Simulation summary

siderite (iron(II) carbonate) (space group #167) | B3LYP | calculated direct band gap 3.79 eV
orthorhombic strontium dihydride | LDA | calculated VBM–CBM gap 2.75 eV
WOF4 (space group P-1) | r²SCAN | heat of formation -2.77 eV atom⁻¹ [expt.: WOF4 (C2/m): formation enthalpy -333.3 kcal/mol (298 K)]
cubic Y2O3 (space group Ia-3) | GGA-PBEsol | lattice parameter a 10.544 Å [expt.: a = 10.6 Å]
gamma-Ag2WO4 (space group Fd-3m) | AM05 | calculated direct band gap 1.62 eV [expt.: band gap 3.21 eV (powder, diffuse reflectance)]
manganese(II) metasilicate clinopyroxene | HSE06+D3 (remark: D3 may have made this false; near a switch in D3) | elastic constant C33 142 GPa | elastic constant C44 58.4 GPa | elastic constant C66 58.9 GPa
YIG (yttrium iron garnet) | r²SCAN | calculated direct band gap 1.65 eV [expt.: band gap 3.0 eV]
orthorhombic plumbous chloride | PBE0 | calculated VBM–CBM gap 5.50 eV [expt.: band gap 4.86 eV (orthorhombic, 5 K, from n=1 and n=2 excitons, assumed hydrogenic, exciton series)]
Pb (space group Fm-3m) | r2SCAN, at 300 K with vibrations | volume 32.1 Å^3/atom [expt.: volume 30.32 Å³/atom (diffraction)]
B2 RhHf | rev-vdW-DF2 | heat of formation -0.84 eV atom⁻¹ [expt.: formation enthalpy -0.996 eV per atom (give or take 0.023)]
CrSb2 (space group Pnnm) | HSE | spin moment at the Cr site 3.45 μB [expt.: ordered moment 1.9 μB (orthorhombic marcasite, for Cr, neutron diffraction)]
rubidium copper zirconium sulfide (RbCuZrS₃) (space group #63) | RPBE | volume 24.4 Å^3/atom
chalcopyrite cadmium germanium diphosphide (space group #122) | B3LYP | calculated direct band gap 1.51 eV [expt.: band gap 1.8 eV]
rock-salt silver monochloride (space group #225) | r2SCAN+D3 | lattice parameter a 5.503 Å [expt.: a = 5.55 Å (cubic)]
EuF3 (space group Pnma) | r2SCAN+D3 | magnetic moment 1.50 Bohr magnetons per atom
rubidium gold iodide (RbAuI₃) (space group #12) | r2SCAN+D4 | volume 40.8 Å^3/atom [expt.: volume 40.85 Å³/atom (295 K, diffraction)]
HgIn₂S₄ (mercury thioindate) (space group #227) | HSE06, corrected for spin-orbit coupling | heat of formation -0.59 eV atom⁻¹
Cs2HgSn3Se8 (space group P212121) | GGA-PBEsol | lattice parameter a 7.951 Å | length of lattice vector b 12.536 Å | unit-cell edge length c 18.500 Å [expt.: a = 7.92, b = 12.666, c = 18.538 Å (293 K, diffraction, on the paper's own axes)]
VAlTe₂O₈ (space group #14) | LAK | lattice parameter a 8.111 Å | length of lattice vector b 4.833 Å | unit-cell edge length c 17.802 Å | unit-cell angle β 112.71 degrees [expt.: a = 7.935 Å (298 K, X-ray diffraction, on the paper's own axes)]
caesium silver antimony chloride double perovskite | r²SCAN | volume 30.8 Å^3/atom [expt.: volume 30.32 Å³/atom (213 K, diffraction)]
half-Heusler BiPdEr | vdW-DF2 | heat of formation -0.84 eV atom⁻¹
cesium silver vanadium sulfide (Cs₂AgVS₄) (space group #70), based on the r²SCAN-rVV10 crystal structure | HISS | calculated VBM–CBM gap 2.77 eV
CsCl-type thallium monobromide (space group #221) | r2SCAN+D3 (remark: of the electrons alone, at long wavelengths) | RI 2.37 | refractive index anisotropy (Δn) 0.000 [expt.: refractive index 2.35 (at 5000 nm)]
α-Fe2O3 (space group R-3c) | PBE+U | effective isotropic shear modulus μ 78.2 GPa | effective isotropic Young modulus Y 206 GPa | isotropic Poisson ratio ν 0.317 | elastic constant C11 313 GPa | elastic constant C12 149 GPa | elastic constant C13 123 GPa [expt.: shear modulus 91 GPa, Young's modulus 228 GPa (298 K), Poisson's ratio 0.311 (298 K), C11 355.9 GPa (single crystal, 298 K, ultrasonic)]